Computed values

Task: estimate the PBE+U result for monoclinic Cr8NaK2O17 (Cm).
Answer: a-axis lattice constant 15.35 Å, unit-cell edge length b 3.864 Å, c 11.87 Å and β (conventional cell) 95.40 deg

Task: estimate the PBEsol result for hexagonal lanthanum(III) oxide (+1.5% (0001) biaxial strain).
Answer: a-axis lattice constant 3.963 Å, c 5.918 Å, crystallographic density Dx 6.721 g/cm3, average distance from each atom to its closest neighbor 2.440 Å, minimum first-shell distance around La 2.374 Å and longest La–neighbour distance in the first coordination sphere 2.707 Å
In experiments on unstrained La2O3 (D5_2 type, P-3m1), a = 3.94, c = 6.14 Å. In experiments on unstrained La2O3 (hexagonal, P-3m1), the density is 6.48 g/cm³ (X-ray cell dimensions).

Q: What does r2SCAN+rVV10 give for PbSi4C3Ge2 (R3m) (at 6 GPa)?
A: The a-axis lattice constant is 3.111 Å, the c is 51.29 Å, the crystallographic density Dx is 5.803 g/cm3, the average distance from each atom to its closest neighbor is 2.067 Å, the minimum first-shell distance around Pb is 2.364 Å and the longest Pb–neighbour distance in the first coordination sphere is 2.364 Å.

Task: estimate the r2SCAN result for a 2D slab of Bi3SbTe6 (uniaxial strain εxx = +2%, x ∥ shortest lattice vector).
Answer: a-axis lattice constant 4.456 Å, unit-cell edge length b 7.553 Å, separation of the outermost nuclei along the surface normal 7.465 Å and in-plane lateral strain -0.470 %

Q: What does PBEsol give for a sheet of InBCO?
A: The a-axis lattice constant is 2.983 Å, the average distance from each atom to its closest neighbor is 1.881 Å and the separation of the outermost nuclei along the surface normal is 3.394 Å.

Task: estimate the PBEsol result for LaScTa2O8 (Cm) (-1.5% uniaxial strain along [001]).
Answer: a-axis lattice constant 15.02 Å, unit-cell edge length b 3.898 Å, c 5.405 Å, crystallographic density Dx 7.083 g/cm3, average distance from each atom to its closest neighbor 1.979 Å and minimum first-shell distance around Ta 1.836 Å

Q: What does PBEsol give for orthorhombic ZrHf3N2 (Amm2) (+1.2% strain applied along the [001] axis)?
A: The a-axis lattice constant is 3.226 Å, the unit-cell edge length b is 7.454 Å, the c is 7.635 Å, the crystallographic density Dx is 11.84 g/cm3, the average distance from each atom to its closest neighbor is 2.221 Å and the minimum first-shell distance around Hf is 2.207 Å.

Task: estimate the PBEsol result for ReO3-type tungstic oxide (+1.6% (111) biaxial strain).
Answer: a-axis lattice constant 3.825 Å, crystallographic density Dx 6.886 g/cm3, average distance from each atom to its closest neighbor 1.912 Å, minimum first-shell distance around W 1.912 Å, longest W–neighbour distance in the first coordination sphere 1.912 Å and (111) out-of-plane strain -1.900 %
In experiments on unstrained WO3 (P21/c), the density is 7.16 g/cm³. In experiments on unstrained WO3 (Pm-3m), a = 3.772 Å (powder).

Task: estimate the PBE result for Ni5S8 (C2/m) (+2% biaxial strain in the (001) plane).
Answer: a-axis lattice constant 10.33 Å, unit-cell edge length b 6.915 Å, c 7.637 Å, crystallographic density Dx 4.402 g/cm3, average distance from each atom to its closest neighbor 2.271 Å and minimum first-shell distance around Ni 2.214 Å

Q: What does PBEsol give for orthorhombic CuSrBaO3 (Imm2) (-1.5% (001) biaxial strain)?
A: The a-axis lattice constant is 3.606 Å, the unit-cell edge length b is 3.968 Å, the c is 12.88 Å, the crystallographic density Dx is 6.064 g/cm3, the average distance from each atom to its closest neighbor is 2.155 Å and the minimum first-shell distance around O is 1.912 Å.

Task: estimate the rev-vdW-DF2 result for hexagonal MoNbS2Se2 (P-6m2) (-3% (0001) biaxial strain).
Answer: a-axis lattice constant 3.214 Å, c 12.66 Å, crystallographic density Dx 6.026 g/cm3, average distance from each atom to its closest neighbor 2.489 Å, minimum first-shell distance around Nb 2.454 Å and longest Nb–neighbour distance in the first coordination sphere 2.454 Å

Task: estimate the PBEsol result for tetragonal FeMnMo4B4 (P4/m).
Answer: a-axis lattice constant 5.723 Å, c 3.139 Å, crystallographic density Dx 8.687 g/cm3, average distance from each atom to its closest neighbor 2.120 Å, minimum first-shell distance around Fe 2.308 Å and longest Fe–neighbour distance in the first coordination sphere 2.308 Å

Task: estimate the PBEsol result for rhombohedral NbInS4 (R-3m).
Answer: a-axis lattice constant 4.310 Å, c 22.14 Å, crystallographic density Dx 4.700 g/cm3, average distance from each atom to its closest neighbor 2.548 Å, minimum first-shell distance around In 2.759 Å and longest In–neighbour distance in the first coordination sphere 2.759 Å

Q: What does PBE give for hexagonal gallium(III) phosphide?
A: The a-axis lattice constant is 3.880 Å, the c is 6.394 Å, the crystallographic density Dx is 4.012 g/cm3 and the average distance from each atom to its closest neighbor is 2.380 Å.
In the lab, GaP (P63mc) shows a = 3.839, c = 6.34 Å (nanostructure, powder X-ray diffraction). In the lab, GaP (zincblende, F-43m) shows a density of 4.13 g/cm³ (300 K).

Task: estimate the PBEsol result for tetragonal ZrAl2SrO6 (I-42m) (P = 5 GPa).
Answer: a-axis lattice constant 5.142 Å, c 7.462 Å, crystallographic density Dx 5.535 g/cm3, average distance from each atom to its closest neighbor 1.964 Å, minimum first-shell distance around Al 1.865 Å and longest Al–neighbour distance in the first coordination sphere 1.894 Å

Task: estimate the r2SCAN result for orthorhombic TaTiSiGe (Pmmn) (-1.2% (100) biaxial strain).
Answer: a-axis lattice constant 3.641 Å, unit-cell edge length b 4.578 Å, c 7.431 Å, crystallographic density Dx 8.836 g/cm3, average distance from each atom to its closest neighbor 2.565 Å and minimum first-shell distance around Si 2.530 Å

Q: What does PBE give for orthorhombic NbTi (Pmmn)?
A: The a-axis lattice constant is 2.747 Å, the unit-cell edge length b is 4.749 Å, the c is 5.485 Å, the crystallographic density Dx is 6.534 g/cm3, the average distance from each atom to its closest neighbor is 2.747 Å and the minimum Nb–neighbor distance d_min is 2.747 Å.

Task: estimate the PBEsol result for orthorhombic AlW2N3 (Immm).
Answer: a-axis lattice constant 2.830 Å, unit-cell edge length b 4.149 Å, c 9.634 Å, crystallographic density Dx 12.82 g/cm3, average distance from each atom to its closest neighbor 2.029 Å and minimum first-shell distance around W 2.117 Å

Task: estimate the LDA result for InAlPAs (R3m).
Answer: a-axis lattice constant 4.048 Å, c 19.95 Å, crystallographic density Dx 4.359 g/cm3 and average distance from each atom to its closest neighbor 2.455 Å

Q: What does PBEsol give for a sheet of InSe (+1% uniaxial strain along a shortest lattice vector)?
A: The a-axis lattice constant is 4.043 Å, the unit-cell edge length b is 11.03 Å, the average distance from each atom to its closest neighbor is 2.649 Å, the separation of the outermost nuclei along the surface normal is 3.358 Å, the minimum first-shell distance around In is 2.649 Å and the longest In–neighbour distance in the first coordination sphere is 2.756 Å.

Q: What does PBEsol give for trigonal Ga3InY2N6 (P31m) (-2% (0001) biaxial strain)?
A: The a-axis lattice constant is 5.826 Å, the c is 5.644 Å, the crystallographic density Dx is 5.864 g/cm3, the average distance from each atom to its closest neighbor is 1.999 Å, the minimum first-shell distance around Ga is 1.917 Å and the longest Ga–neighbour distance in the first coordination sphere is 2.038 Å.

Q: What does PBEsol give for rhombohedral Si4GeSn3 (R3m) (+0.8% (0001) biaxial strain)?
A: The a-axis lattice constant is 4.156 Å, the c is 41.01 Å, the crystallographic density Dx is 4.394 g/cm3, the average distance from each atom to its closest neighbor is 2.496 Å, the minimum first-shell distance around Si is 2.353 Å and the longest Si–neighbour distance in the first coordination sphere is 2.587 Å.

Q: What does rev-vdW-DF2 give for Ge3BiGaTe6 (R3m) (-2.4% biaxial strain in the (0001) plane)?
A: The a-axis lattice constant is 4.095 Å, the c is 64.27 Å, the crystallographic density Dx is 6.737 g/cm3, the average distance from each atom to its closest neighbor is 2.872 Å, the minimum first-shell distance around Ge is 2.795 Å and the longest Ge–neighbour distance in the first coordination sphere is 3.184 Å.

Q: What does PBEsol give for trigonal GaInSb2 (P3m1) (-3.6% strain applied along the [11-20] axis)?
A: The a-axis lattice constant is 4.446 Å, the c is 7.378 Å, the crystallographic density Dx is 5.772 g/cm3, the average distance from each atom to its closest neighbor is 2.678 Å, the minimum first-shell distance around Ga is 2.650 Å and the longest Ga–neighbour distance in the first coordination sphere is 2.698 Å.

Task: estimate the PBE+D3(BJ) result for hexagonal WTaSe2Te2 (P-6m2) (-0.75% (0001) biaxial strain).
Answer: a-axis lattice constant 3.369 Å, c 13.58 Å, crystallographic density Dx 9.675 g/cm3, average distance from each atom to its closest neighbor 2.671 Å, minimum first-shell distance around Te 2.787 Å and longest Te–neighbour distance in the first coordination sphere 2.787 Å

Q: What does PBE give for CsYCdSe3 (Cmcm) (+1% biaxial strain in the (010) plane)?
A: The a-axis lattice constant is 4.345 Å, the unit-cell edge length b is 16.26 Å, the c is 11.32 Å, the crystallographic density Dx is 4.743 g/cm3, the average distance from each atom to its closest neighbor is 2.870 Å and the minimum first-shell distance around Cd is 2.629 Å.
When CsYCdSe3 (Cmcm) is measured, a = 4.239, b = 15.819, c = 11.064 Å (153 K, diffraction, on the paper's own axes). When unstrained CsYCdSe3 (orthorhombic, Cmcm) is measured, the density is 5.114 g/cm³ (153 K, calculated from X-ray cell).

Q: What does PBE give for orthorhombic Mn3Ta3Sb2 (Pmm2)?
A: The a-axis lattice constant is 5.076 Å, the unit-cell edge length b is 5.208 Å, the c is 5.044 Å, the crystallographic density Dx is 11.85 g/cm3, the average distance from each atom to its closest neighbor is 2.603 Å and the minimum first-shell distance around Sb is 2.766 Å.

Task: estimate the PBE+D3(BJ) result for monoclinic In6Te2Se3S (Cm) (-3% (010) biaxial strain).
Answer: a-axis lattice constant 16.66 Å, unit-cell edge length b 4.185 Å, c 12.23 Å, crystallographic density Dx 5.658 g/cm3, average distance from each atom to its closest neighbor 2.649 Å and minimum first-shell distance around S 2.524 Å

Task: estimate the r2SCAN result for a 2D slab of ReMoWS6 (in-plane uniaxial ε = -1.2%, ⊥ shortest lattice translation).
Answer: a-axis lattice constant 3.191 Å, unit-cell edge length b 16.59 Å, average distance from each atom to its closest neighbor 2.384 Å, separation of the outermost nuclei along the surface normal 3.132 Å, minimum first-shell distance around W 2.392 Å and longest W–neighbour distance in the first coordination sphere 2.417 Å

Task: estimate the rev-vdW-DF2 result for orthorhombic BeCdH2F2 (Cmmm).
Answer: a-axis lattice constant 6.016 Å, c 3.634 Å, crystallographic density Dx 3.630 g/cm3 and average distance from each atom to its closest neighbor 1.587 Å

Task: estimate the PBEsol result for trigonal Cd2AsCl (P3m1) (+1% strain applied along the [0001] axis).
Answer: a-axis lattice constant 4.426 Å, c 6.824 Å, crystallographic density Dx 4.808 g/cm3, average distance from each atom to its closest neighbor 2.604 Å, minimum first-shell distance around Cd 2.538 Å and longest Cd–neighbour distance in the first coordination sphere 2.777 Å

Task: estimate the LDA result for orthorhombic Sn2Cu3Ni3 (Pmm2) (+2.4% (001) biaxial strain).
Answer: a-axis lattice constant 4.295 Å, unit-cell edge length b 5.421 Å, c 4.427 Å, crystallographic density Dx 9.732 g/cm3, average distance from each atom to its closest neighbor 2.530 Å and minimum first-shell distance around Ni 2.539 Å